Calculated properties

Within MACE-MPA-0 (machine-learned potential), K2NiF4-type RuBa2O4 (-1% strain applied along the [100] axis) is found to have an energy difference ΔE with respect to the unstrained lattice of 0.465 meV/atom and an axial stress under uniaxial loading (tensile positive) of -0.943 GPa.

Within LAK, a sheet of In2SeS (under an in-plane biaxial strain of +1%) (remark: doubtful) is found to have an ionization potential (IP) of 6.54 eV.

Ni4N (space group Pm-3m, No. 221) (+0.5% equibiaxial strain in (110)) was studied in LDA (VWN), where its total magnetic moment per atom equals 0.24 μB per atom.

Within MACE-MPA-0 (machine-learned potential), Hf3Si3N8 (space group R3) is found to have an arithmetic mean of the Voigt and Reuss shear moduli of 75.30 GPa, an isotropic Young's modulus in the Voigt–Reuss–Hill (VRH) scheme of 194.9 GPa, a stiffness matrix element C11 of 251.4 GPa, a stiffness matrix element C12 of 104.2 GPa, a stiffness matrix element C13 of 101.7 GPa and a stiffness matrix element C33 of 309.7 GPa.

Within DFT-PBEsol, InAg3O2 (space group R-3m) (remark: doubtful: it relaxed to a cell whose proportions differ from the given one's by over 8%) is found to have a ΔHf of -0.17 eV per atom.

Within GFN1-xTB (tight binding), Ga4P2AsSb (space group R3m, No. 160) is found to have a stiffness matrix element C44 of 23.89 GPa, a ν (Hill average) of 0.329, a HV (empirical estimate) of 3.609 GPa, a speed of sound (longitudinal, polycrystalline) of 4.524 km s⁻¹, an aggregate shear-wave velocity VS of 2.284 km s⁻¹ and a θD from the mean sound velocity of 263.1 K.

Within HSE06@PBE, YAlO3 (space group R32) (-2% biaxial strain in the (0001) plane) is found to have a computed energy band gap of 6.39 eV.

Fe3MnB4 (space group Pm, No. 6) was studied in PET-OMat-S (machine-learned potential), where its ΔHf equals -0.40 eV per atom.

Within DFT-PBEsol, HfZr2Ti2N5 (space group R-3m) is found to have a density of states within about 0.2 eV of the Fermi energy of 0.375 states/eV per atom.

LiLa (space group Pm-3m, No. 221) was studied in vdW-DF-C09, where its ΔHf equals 0.19 eV per atom.

A sheet of SnO (+2% uniaxial strain in its plane, at right angles to a shortest lattice vector) was studied in rSCAN (remark: doubtful: it relaxed to a cell whose proportions differ from the given one's by over 8%), where its ionization potential (IP) equals 5.72 eV.

Within DFT-PBE, W2MoSi6 (space group C222) (+1% uniaxial strain along [001]) is found to have a mean atomic volume of 13.7 Å³/atom.

SrCo6B4 (space group P6/mmm) was studied in DFT-PBE, where its ΔHf equals -0.11 eV per atom.

Ru2GeSi (space group Pmn21) was studied in DFT-PBEsol, where its density of states within about 0.2 eV of the Fermi energy equals 0.703 states/eV per atom.

Within MACE-MPA-0 (machine-learned potential), CuCa2O2Cl2 (space group I4/mmm, No. 139) (sheared by +2.4% between the [110] and [001] axes) is found to have an energy difference ΔE with respect to the unstrained lattice of 0.700 meV/atom and a shearing stress of 0.552 GPa.

Within DFT (LDA), ZrMoCN (space group P3m1) (-1.5% uniaxial strain along [0001]) is found to have a mean atomic volume of 11.1 Å³/atom.

SnGeSSe (space group Pm, No. 6) was studied in GLLB-SC, where its computed energy band gap equals 1.27 eV.

Within WC, beta-AlLi is found to have a density of states within about 0.2 eV of the Fermi energy of 0.178 states/eV per atom and a mean Fermi velocity ⟨vF⟩ of 5.539 10⁵ m/s.

Within DFT-PBEsol, Zr2SrBaO6 (space group Pmm2, No. 25) (-1.5% equibiaxial strain in (001)) (remark: doubtful) is found to have a mh* (harmonic average over directions) of 1.305 mₑ.

Within DFT-PBE, MgS (space group P63mc, No. 186) is found to have a mean atomic volume of 23.1 Å³/atom. Experimentally, MgS (Fm-3m) has a volume of 17.61 Å³/atom (diffraction).

FeB-type TiSi was studied in PET-OMat-S (machine-learned potential), where its mean atomic volume equals 14.9 Å³/atom.

TiWN2 (space group R-3m) (at 3 GPa) was studied in DFT-PBEsol, where its density of states within about 0.2 eV of the Fermi energy equals 0.512 states/eV per atom.

Within TPSS, C15 BiAu2 (under an applied pressure of 0.5 GPa) is found to have a density of states within about 0.2 eV of the Fermi energy of 0.224 states/eV per atom.

Within DFT-r2SCAN, ZrSi2N4 (space group Pm, No. 6) (ε = -3.6% along [010], all other strain components zero) (remark: doubtful) is found to have a mh* (harmonic average over directions) of 1.328 mₑ.

Ni5S8 (space group C2/m) (-2% biaxial strain in the (001) plane) was studied in DFT-PBE, where its density of states within about 0.4 eV of the Fermi energy equals 0.575 states/eV per atom, its energy difference ΔE with respect to the unstrained lattice equals 5.363 meV/atom and its mean in-plane stress (negative in compression) equals -2.622 GPa.

SnGaLu (space group Imma, No. 74) was studied in DFT-PBE, where its density of states within about 0.2 eV of the Fermi energy equals 0.492 states/eV per atom.

Within PBE+D3(BJ), GeSn3S5Se3 (space group Pm, No. 6) (-0.8% equibiaxial strain in (001)) is found to have a computed energy band gap of 0.42 eV.

TiHf2C2N (space group P3m1, No. 156) (at the lattice parameters of Hf2ZrC2N) was studied in DFT-PBE, where its density of states within about 0.2 eV of the Fermi energy equals 0.235 states/eV per atom, its direction-averaged Drude plasma frequency equals 4.500 eV, its ab-plane unscreened plasma frequency equals 4.890 eV, its c-axis Drude plasma frequency equals 3.596 eV, its direction-averaged resistivity scaling figure of merit (ρ0λ) equals 15.78 10⁻¹⁶ Ω m² and its ab-plane ρ × λ equals 13.37 10⁻¹⁶ Ω m².

Within DFT-PBEsol, NiTiSi2 (space group P4/mmm, No. 123) is found to have a density of states within about 0.2 eV of the Fermi energy of 0.476 states/eV per atom and a mean Fermi velocity ⟨vF⟩ of 4.319 10⁵ m/s.

Within SCAN, RuGe (space group P63/mmc, No. 194) (initial structure: wurtzite) (remark: doubtful: it includes the strain energy of another functional's geometry) is found to have a ΔHf of 0.14 eV per atom.

A sheet of WNbS4 was studied in DFT-PBEsol, where its ΔHf equals -1.00 eV per atom.

Within DFT-PBE, Ta3HfC2P2 (space group P3m1, No. 156) is found to have a mass density of 11.80 g cm⁻³, a mean NN distance of 2.375 Å, a unit-cell parameter a of 3.223 Å, a lattice constant c of 12.63 Å and an average nearest-neighbor distance at the 6-coordinate P site of 2.559 Å.